First-principles data

LDA predicts that InGa5Sc2N8 in P-42m has a calculated E$_{g}$ (direct) of 2.094 eV. RPBE predicts that ordered In$_{0.5}$Ga$_{1.5}$O$_{3}$ in Cm, no. 8 has a calculated E$_{g}$ (direct) of 1.444 eV. Experiment gives In0.5Ga1.5O3 (alloy, monoclinic beta-Ga2O3 type (dominant), C2/m) a band gap of 4.55 eV (film). rev-vdW-DF2 gives BiSbS3 in Immm (at 2 GPa) an atomic volume of 23.5 Å³ per atom. r2SCAN predicts that AuSbSn$_{8}$ in C222, no. 21 has an atomic volume of 27.6 Å³ per atom.